SbTeSe (space group C2/m) was studied in DFT-r2SCAN, where its min. internuclear distance equals 2.559 Å.

Neutral antisite vanadium on the Ni sublattice (next to 8 Ni, 2 Si and 2 V) in Ni6VSi (space group P4/mmm) (32-atom cell, from the pure elements) was studied in DFT-r2SCAN, where its defect formation enthalpy ΔH_f equals 0.40 eV.

Within DFT (LDA), a (110) slab of MoGeSi (space group P4/mmm) (4.6 Å film) is found to have an E_vac − E_F of 4.53 eV.

Na substituting for Cu (site 1 of 2) in kesterite Cu2ZnGeS4 (space group I-4) (1 in 10) was studied in DFT-HSE06, where its computed largest energy gap near the Fermi level equals 2.036 eV and its computed ε(lowest unoccupied) − ε(highest occupied) equals 2.036 eV. Experiment gives undoped Cu2ZnGeS4 (I-4) a band gap of 2.07 eV (300 K, optical transmission).

Within DFT-PBEsol, Co6Fe3Al2In (space group Immm) is found to have a bulk modulus B of 202 GPa.

Within DFT-HSE06, SnZn2SiP4 (space group C2) is found to have a computed electronic band gap of 2.05 eV.

Within DFT (LDA), the (010) surface of Sr2YTaO6 (space group P21/c) (8.8 Å film) (remark: doubtful: it includes the strain energy of another functional's geometry) is found to have a surface energy per unit area of 1.48 J m-2.

Within r2SCAN+rVV10, FeNaGe2O6 (space group C2/c) (remark: not the ground state) is found to have a net magnetic moment μ of 0.50 μ_B/atom.

Within DFT (LDA), Ge on the O site (Ge_O) (next to 2 Mg and 2 Mo) in majindeite (Mo3Mg2O8) (1 in 16) (remark: doubtful: it includes the strain energy of another functional's geometry) is found to have a substitution energy E_sub of 6.36 eV.

Within DFT-r2SCAN, Ga on the Cu site (Ga_Cu) in Cu3AsS4 (space group P-43m) (1 in 12) is found to have a unit-cell parameter a of 5.305 Å, an average distance from the impurity site to the 4 nearest atoms of 2.283 Å and a ΔV_atom/V_atom of 2.642 %.

A neutral Ti vacancy (V_Ti) (13-fold site) in In2FeTi6 (space group P-62m) (27-atom cell) was studied in DFT-r2SCAN, where its density of states N(E) averaged over approximately E_F ± 0.4 eV equals 1.050 states/eV per atom.

Within PBEsol+DMFT, HNiOCl (space group P6_3mc) is found to have a largest screened d-shell local moment in the paramagnetic phase of 1.887 Bohr magnetons and a largest instantaneous d-shell moment m_inst of 1.916 Bohr magnetons.

A neutral Ta vacancy (V_Ta) (next to 12 Fe and 4 Ta) in Fe8Ta3Mg (space group P3m1) (36-atom cell, from the pure elements) was studied in DFT-r2SCAN, where its defect formation enthalpy ΔH_f equals 3.46 eV.

Cu4Pt (space group I4/m) was studied in DFT-r2SCAN, where its V/N equals 12.3 Å3/atom.

The (110) surface of La4AgAl (space group P4/mmm) (8.2 Å film) was studied in r2SCAN+rVV10, where its density of states N(E) averaged over approximately E_F ± 0.2 eV equals 1.250 states/eV per atom.

A (010) slab of Sn2STe (space group Pmc2_1) (9.2 Å film) was studied in PET-OMAD-S (machine-learned potential) (remark: doubtful: the cells may differ in a second way, such as a distortion that only some of them made, so their differences needn't come from the stated change), where its surface energy per unit area equals 0.26 J m-2.

Co on the Ni site (Co_Ni) in NiIr2Zr (space group P4/mmm) (1 in 8) was studied in DFT-PBEsol, where its substitution energy E_sub equals 0.21 eV.

A (010) slab of SnCr2Ag2S6 (space group C2/m) (10.7 Å film) was studied in DFT-r2SCAN, where its electron affinity (EA) equals 4.65 eV.

Within DFT-HSE06, Cd on the In site (Cd_In) in Ga2InN3 (space group Pmn2_1) (1 in 4) (remark: doubtful: it includes the strain energy of another functional's geometry) is found to have a substitution energy E_sub of 2.76 eV.

The (100) surface of MgHg4Se5 (space group I-4m2) (8.7 Å film) was studied in DFT-HSE06, where its valence band maximum below the vacuum level equals 5.98 eV.

A neutral Au vacancy (V_Au) in Zn3AuBa2 (space group Fmmm) (36-atom cell, from the pure elements) was studied in DFT-HSE06 (remark: doubtful: it includes the strain energy of another functional's geometry), where its defect formation enthalpy ΔH_f equals 1.66 eV.

Neutral antisite Zn on the Fe sublattice (Zn_Fe) in AlZnFe2 (space group P4/mmm) (32-atom cell, from the pure elements) was studied in DFT-HSE06 (remark: doubtful: it includes the strain energy of another functional's geometry), where its defect formation enthalpy ΔH_f equals 0.29 eV.

Mo3ZrHf2N6 (space group P-62m) was studied in DFT-r2SCAN, where its E_f equals -1.09 eV per atom.

A (001) slab of Sc3GeS2 (space group Immm) (22.3 Å film) was studied in DFT-HSE06 (remark: doubtful: it includes the strain energy of another functional's geometry), where its surface energy per unit area equals 1.08 J m-2.